Simulation summary

1. Cu3Al in Pmmn: r2SCAN theoretical density 7.50 g/cm³, formation energy with respect to competing phases -2 meV atom⁻¹, cohesive energy of the solid 4.02 eV atom⁻¹, DOS(E_F) 0.32 per eV per atom
2. InP:Cd ([Cd] = 5.5×10¹⁶ cm⁻³, ε = +0.22%): effective-mass theory with HSE06 parameters and dopant level (remark: the next with an even envelope) level spacing ΔE (ground to next level) 10.3 meV
3. Ge2 Nd1 Ni1 Ru1 in P4/nmm: r2SCAN theoretical density 8.65 g/cm³, formation energy with respect to competing phases 21 meV atom⁻¹, DOS(E_F) 0.58 per eV per atom
4. Ba3 Ca1 O20 Pd4 Tb8 in I4: HSE06 theoretical density 8.24 g/cm³
5. PtPb in P63/mmc, (10-10) surface: RPBE DFT-RPBE H2S dissociation barrier starting from the gas-phase molecule 0.28 eV, RPBE transition-state energy for H2S dissociation 0.28 eV, dissociative chemisorption energy of H2S with fragments on neighbouring sites at the RPBE level -1.00 eV
6. alpha-titanium nitride bromide(001) surface: band alignment in G0W0 (on r2SCAN's bands) ionisation potential of the most stable crystal face from one-shot GW 6.94 eV, G0W0 electron affinity 5.41 eV
7. GME-type SiO2 at 250 K and 1 bar, CF4 alone: our DFT code (PBE-D4) Q_ads 25.1 kJ/mol, migration barrier through the crystal 2.24 RT
8. ZrMoP in P-62m, (11-21) surface: PBE surface formation energy 2.12 J m⁻²
9. Hf1 Ir1 Si1(112) surface in Pnma: r2SCAN surface formation energy 2.17 J m⁻²
10. C1 P2 Ti6 in C2/m, He at an interstitial site (He(i)): r2SCAN E_b of one added He atom -2.77 eV, effective volume of one added helium atom 5.2 Å^3, change in total magnetization of the cell upon insertion of one He atom 0.00 μ_B
11. selenium in Al44Ga4N48: VASP (PBEsol, Makov-Payne) depth of the (+1/−1) charge-state transition level -0.101 eV, photoionization energy 0.812 eV
12. zinc-doped GaSb with a dopant concentration of 10^20.15 cm⁻³, grown at 700 °C and anion share 1: our DFT code (r2SCAN) log10 of the free hole concentration p in cm⁻³ 20.15, log10 of the compensating charge concentration in cm⁻³ 16.41, dopant chemical potential relative to saturation -0.510 eV
13. H3CO–Si–O–Si(CH2)–NH2 dimers at +2% strain: r2SCAN ΔSCF with a full core hole O 1s XPS peak shift 0.15 eV, Si 2p XPS shift of the right-hand atom 1.47 eV
14. lithium-doped Cu2O with a dopant concentration of 10^19 cm⁻³, grown at 1020 °C and anion share 0.25: VASP (PBEsol) acceptor energy level 0.145 eV
15. CuScO2, doped with 10^17.5 cm⁻³ Mg, grown at 550 °C with anion share 0.8 and copper share 1: VASP (PBEsol with hybrid band edges) acceptor energy level 0.256 eV
16. 11% ZnSe-alloyed ZnTe:P (N_P = 10^17.87 cm⁻³, T_growth = 1000 °C, anion share = 0.27): HSE (33% exact exchange) acceptor energy level 0.0836 eV
17. RaBaPt in F-43m, (110) surface: r2SCAN+rVV10 surface formation energy 0.57 J m⁻²
18. Be2 N2 Th1 in P-3m1: r2SCAN bulk modulus 190 GPa
19. HfO2:Sc with a 3-fold V_O beside the dopant (Δμ(O) = −1 eV): VASP (PBEsol, Makov-Payne) E_rel (first electron) 1.04 eV, optical trap depth of the first electron 2.15 eV, binding energy E_bind 0.920 eV
20. Ir2 La1 P2 in P4/nmm: r2SCAN theoretical density 11.44 g/cm³, formation energy with respect to competing phases 18 meV atom⁻¹, cohesive energy of the solid 6.12 eV atom⁻¹, DOS(E_F) 0.36 per eV per atom
21. BaY2In3 in P4/mmm, (001) surface, another cut: PBE surface formation energy 0.70 J m⁻²
22. Cs2 Si1 Te3 in C2/m: the study of doping limits (r2SCAN, against HSE06's band edges) n-type doping limit (E_CBM − E_F) -0.06 eV
23. Ca3(PO4)2 (TCP) in R-3m: r2SCAN cell volume per atom 11.4 Å³ per atom [expt.: volume 11.42 Å³/atom (diffraction)]
24. 4-micron film of 2H GaN doped to a level of 4 x 10^15 per cm³: PBEsol formation energy relative to the binaries 0.0 meV atom⁻¹